Crystal; Space group; Method; Volume [Å³ per atom]; measured
TaNb4VN6; P-6; SCAN; 11.0; -
magnesium orthostannate; Pbam; rigid-ion Morse (force field); 11.2; -
tin dioxide; P3221; DFT-LDA; 15.4; SnO2 (P42/mnm): volume 11.97 Å³/atom (diffraction)
TiVSi4; P2/c; DFT-LDA; 12.9; -
AlInGa2Sb3As; Pm; revPBE+D3(BJ); 28.4; -
Al2ZrO5; Cmcm; MACE-MPA-0 (machine-learned potential); 11.6; -
Zn3SeTe2; C222; GGA-PBEsol; 26.0; -
Pd2Si; P-62m; PET-OMat-S (machine-learned potential); 14.4; volume 13.94 Å³/atom (diffraction)
ZnH2SeO5; C2/c; GGA-PBE; 11.3; -
TiTaAl4; Amm2; GGA-PBE; 16.1; -
CsK3Br4; Im-3m; GGA-PBE; 35.8; -
BaSrF4; R-3m; DFT-LDA; 17.0; -
boron arsenide; P63/mmc; vdW-DF-cx; 17.9; BAs (F-43m): volume 13.63 Å³/atom (diffraction)
Nb2Si3C5; Imm2; GGA-PBEsol; 11.8; -
Cs2HI; P4/mbm; GGA-PBE; 44.6; -
AlBNP; Cm; PET-OMat-S (machine-learned potential); 12.0; -
spinel cadmium ferrite; -; MACE-MPA-0 (machine-learned potential); 12.4; -
HfZr3CN3; Amm2; GGA-PBE; 12.3; -
ZrTiSi2; Pmn21; MACE-MPA-0 (machine-learned potential); 16.2; -
ScAlN2; P4/mmm; DFT-LDA; 9.7; -
Ga2Al2Sb3As; Pm; DFT-LDA; 26.5; -
Y4CaCdSe8; F-43m; DFT-LDA; 28.1; -
Al2GaPSb2; I-4m2; GGA-PBEsol; 25.8; -
tin disulfide; Fd-3m; GGA-PBEsol; 23.2; -